PBEsol run on HfRuFeGe [F4̄3m] (remark: without LO-TO splitting) finished: ω_max(Γ) = 250 cm^-1
CHGNet 0.3.0 (machine-learned potential) run on LaAu₆Si₂ [P4/mmm], (001) plane strained biaxially by -1.6% finished: volume = 19.2 Å^3/atom
LDA run on CoRuCuAl₂ [P4mm] finished: density of states N(E) averaged over approximately E_F ± 0.2 eV = 0.712 states/eV per atom
MACE-MPA-0 (machine-learned potential) run on alpha-tantalum hemicarbide, (101̄0) plane strained biaxially by -4.5% finished: strain energy per atom = 108.9 meV/atom, mean in-plane stress σ_∥ (positive = tensile) = -29.63 GPa
rev-vdW-DF2 run on CrBiS4, sheet finished: density of states N(E) averaged over approximately E_F ± 0.4 eV = 0.628 states/eV per atom, spin polarisation in the vicinity of the Fermi level = 37.40 %, max. atomic spin moment m_s = 2.237 Bohr magnetons
r2SCAN run on Ru₃Si₄ [C2/m], fixed Ni₃Si₄ cell finished: density of states N(E) averaged over approximately E_F ± 0.2 eV = 0.357 states/eV per atom
r2SCAN run on Ni₃Ag [Pmm2] finished: net magnetic moment μ = 0.49 μB per atom
PET-OMat-S (machine-learned potential) run on MnCo₄In₅ [P4/mmm] finished: Voigt–Reuss–Hill shear modulus = 41.83 GPa, VRH Young's modulus = 110.2 GPa, elastic modulus C11 = 135.8 GPa, elastic modulus C12 = 80.68 GPa, elastic modulus C13 = 87.37 GPa, elastic modulus C33 = 119.4 GPa
LDA (VWN) run on TiCoCu [I4mm] finished: net magnetic moment μ = 0.10 μB per atom
r2SCAN+D3(BJ) run on mercury dichloride (HgCl₂) [P3̄m1] (remark: doubtful: two programs disagree under rev-vdW-DF2) finished: volume = 25.6 Å^3/atom; vs experiment: HgCl2 (Pnma): volume = 27.37 Å³/atom (diffraction)
HSE06 run on La2Sb2Te3 [R-3m] finished: calculated band gap = 0.00 eV
vdW-DF2 run on LaH₂I [R3̄m] finished: K_0 = 28 GPa
PBEsol run on TlRbLi₂TeSe [Pm], (001) plane strained biaxially by +3% finished: calculated band gap = 1.34 eV
PBEsol+DMFT run on BaLaRu2O6 [P4/mmm] finished: max. long-lived d moment (PM state) = 0.784 Bohr magnetons, maximum instantaneous local moment of a d shell = 1.578 Bohr magnetons, quasiparticle mass renormalisation = 1.896
G0W0+BSE run on B₂F₃I₃ [P6̄], at 1 GPa finished: binding energy of the lowest Q = 0 exciton = 1.796 eV, n(589 nm) with excitonic effects = 1.817
PBEsol run on GeSiO₄ [I4₁md], ε_biax = +3% in the (001) plane, all other strains zero finished: strain energy per atom = 22.16 meV/atom, mean in-plane stress σ_∥ (positive = tensile) = 12.34 GPa
PET-OMat-S (machine-learned potential) run on Ti₅Cu₃Ga₂ [P3m1] finished: Voigt–Reuss–Hill shear modulus = 18.27 GPa, VRH Young's modulus = 51.45 GPa, elastic modulus C11 = 97.51 GPa, elastic modulus C12 = 83.19 GPa, elastic modulus C13 = 80.85 GPa, elastic modulus C33 = 185.6 GPa
optPBE-vdW run on Ag₂TeS [Cmc2₁] finished: heat of formation = -0.04 eV/atom
PBEsol run on Sr₂CaNP [Imma] finished: calculated band gap = 0.46 eV
MVS run on NpFe₂Si₂ [I4/mmm] (remark: doubtful) finished: calculated band gap = 0.00 eV
PBEsol run on B₂NP [Pmn2₁] finished: volume = 8.6 Å^3/atom
r2SCAN run on UPSe [P4/nmm] finished: net magnetic moment μ = 0.83 μB per atom; vs experiment: UPSe (I4/mmm): saturation moment per atom = 0.3433 μB (5 K, spontaneous moment from easy-axis magnetisation)
r2SCAN+rVV10 run on Cu₂Ni [P3̄m1] finished: volume = 10.9 Å^3/atom
PET-OMat-S (machine-learned potential) run on DyCu₂Pb₂ [I4/mmm] finished: volume = 22.6 Å^3/atom
r2SCAN run on Ti2Nb3Co5 [P4/mmm], on the lattice of Ti2Nb3Ru5 finished: K_0 = 128 GPa
r2SCAN-L run on PbGe₃Te₄ [Pm] finished: volume = 31.0 Å^3/atom
r2SCAN run on Ag₂Li₂TiS₄ [I4̄2m], -2% [001] uniaxial strain finished: strong-absorption onset (α = 10 μm⁻¹) = 2.514 eV, reflectivity R(λ = 589 nm) = 25.00 %, n(589 nm) = 3.000, extinction coefficient κ (λ = 589 nm) = 0.014, n(193 nm) = 1.978, extinction coefficient κ (λ = 193 nm) = 0.915
r2SCAN run on Ir₄AgCu [Amm2], -2.4% [010] uniaxial strain finished: a-axis lattice constant = 4.517 angstrom, lattice constant b = 7.852 angstrom, length of lattice vector c = 4.787 angstrom, D_calc = 18.39 g cm⁻³, mean nearest-neighbour distance = 2.578 angstrom, shortest Ag–neighbor distance in the first coordination shell = 2.643 angstrom
LDA run on gold tribromide (AuBr₃) [P2₁/c] finished: calculated band gap = 0.42 eV
PET-MAD-S 1.6 (machine-learned potential) run on Y₄Ag₃In [P4/mmm] finished: elastic modulus C44 = 33.52 GPa, Poisson's ratio ν_H in the Hill approximation = 0.315, polycrystalline P-wave velocity = 3.830 km s⁻¹, polycrystalline transverse sound velocity = 1.992 km s⁻¹, Debye temperature from elastic constants = 228.1 K
DD-RSH-CAM run on Hf₂PtS₆ [P3̄m1] finished: calculated lowest direct band-gap energy E_dir = 2.166 eV
LDA+SOC run on Fe₅Ge [P3̄m1] finished: net magnetic moment μ = 1.69 μB per atom